DFT results

Sn2ZnCoO6 (R3, #146) by r²SCAN => net moment 0.30 μB per atom
InV4C2As (P-6m2, #187) by PBEsol => bulk modulus 189 GPa
Ru2SrS4O2 (C2, #5) by r²SCAN => volume 18.9 Å³ per atom
Au2Pt4MnMgN2 (I4/mmm, #139) by PBEsol (remark: not the ground state; without LO-TO splitting) => top optical phonon 605 cm⁻¹
15R-zinc sulphide (R3m, #160) by DSH => calculated band gap 4.06 eV [experiment: ZnS (phase not stated): band gap 3.7 eV (0 K)]
BaScPdCd (R3m) by r²SCAN => density of states within about 0.2 eV of the Fermi level 0.970 states/eV per atom, mean Fermi velocity 2.725 10⁵ m/s
magnesium tantalate (MgTa2O6) (P4_2/mnm, #136), -1.5% biaxial strain in the (001) plane by TASK => calculated smallest direct gap 4.133 eV [experiment: unstrained MgTa2O6 (P42/mnm): band gap 4.28 eV (absorption edge in optical transmission)]
ordered Rb0.8Na0.2H (R-3m, #166) by evGW@r2SCAN => calculated smallest direct gap 6.303 eV
ZnPd7 (Fm-3m, #225) by HISS+SOC => calculated band gap 0.00 eV
NaNCO (Cmcm) by rVV10 (remark: without LO-TO splitting) => top optical phonon 2154 cm⁻¹
ZnCuPdSr (R3m, #160) by HSE06 => calculated band gap 0.00 eV
copper(III) fluoride (CuF3) (R-3c, #167), +2.4% biaxial strain in the (10-10) plane by vdW-DF2 => energy relative to the unstrained cell 3.038 meV/atom, mean in-plane stress, positive in tension 2.138 GPa
HfTiGeSi3 (C2) by GAM => calculated band gap 0.00 eV
9R copper by PBEsol => resistivity from phonons at 300 K (in the basal plane) 1.911 μΩ cm, resistivity from phonons at 300 K (along c) 1.842 μΩ cm, electron-phonon coupling constant λ 0.128, electrons' mean free path at 300 K 37.87 nm [experiment: Cu (Fm-3m): resistivity 1.68 μΩ cm (bulk), resistivity 1.67 μΩ cm (293 K, bulk), electron–phonon coupling constant 0.13 (tunnelling)]
Cd2Cu2Ba3As4 (P-3m1, #164) by HSE06 => elastic Debye temperature 261.2 K
Nb2Ba2Se2OF2 (I4/mmm, #139) by MACE-MPA-0 (machine-learned potential) => volume 20.1 Å³ per atom
InAg5Ca (I-4m2, #119) by PET-OMAD-S (machine-learned potential) => lowest optical phonon at the zone centre (negative if imaginary) 58.40 cm⁻¹
ordered Mg0.2Cd0.8S (I-4m2, #119) by MGGAC => hole mass (harmonic mean over directions) 0.558 m_e
Sn3PtS6Se2 (P3m1), -1.2% uniaxial strain along [11-20] by HSE06+D3(BJ) => calculated band gap 0.99 eV
ScCdPd4 (F-43m) by PBEsol => Poisson's ratio (Hill average) 0.325, longitudinal speed of sound in a polycrystal 4.904 km/s, transverse speed of sound in a polycrystal 2.495 km/s, elastic Debye temperature 326.1 K
Al5P2As2Sb (I-4m2, #119) by r²SCAN => shear modulus (Hill average) 44.17 GPa, Young's modulus (Hill average) 111.2 GPa, elastic constant C11 145.4 GPa, elastic constant C12 29.65 GPa, elastic constant C13 56.46 GPa
Ag2UO4 (I4/mmm) by MACE-MPA-0 (machine-learned potential) => lowest optical phonon at the zone centre (negative if imaginary) -52.30 cm⁻¹
Cu3Mo (P4/mmm, #123) by N12-SX => density of states within about 0.2 eV of the Fermi level 0.371 states/eV per atom, mean Fermi velocity 7.004 10⁵ m/s
InAu3 (Pm-3m, #221) by optB86b-vdW => energy of formation -0.10 eV per atom
NbInF6 (Fm-3m, #225) by AM05 => lowest optical phonon at the zone centre (negative if imaginary) -25.19 cm⁻¹
Hf2N2O (I4/mmm) by PET-OMAD-S (machine-learned potential) => bulk modulus 166 GPa
Ag3PdTi4 (P4/mmm, #123), on the lattice of Sc4PdAg3 by r²SCAN => net moment 0.71 μB per atom
Al3BN3P (P3m1), on the lattice of Ga3BN3P by MN15-L => calculated band gap 1.54 eV
antifluorite potassium sulphide, +1% uniaxial strain along [111] by PBEsol => energy relative to the unstrained cell 0.215 meV/atom, uniaxial stress, positive in tension 0.231 GPa
Sc3GeO (Pm-3m, #221), on the lattice of Sc3SnO by r²SCAN => density of states within about 0.2 eV of the Fermi level 0.995 states/eV per atom, Drude plasma energy (mean over directions) 4.465 eV, resistivity times mean free path, ρλ (mean over directions) 9.150 10⁻¹⁶ Ω m²
Ta3Pt (Pm-3n) by PBEsol (remark: doubtful) => resistivity at 300 K 270.8 μΩ cm
MgCd2O3 (P-3m1) by PBEsol => lowest optical phonon at the zone centre (negative if imaginary) 94.24 cm⁻¹, mean lattice thermal conductivity at 300 K 5.516 W/(m K), lattice thermal conductivity across the c axis at 300 K 5.707 W/(m K), lattice thermal conductivity along the c axis at 300 K 5.133 W/(m K), mean lattice thermal conductivity at 300 K with a single isotope of each element 5.598 W/(m K)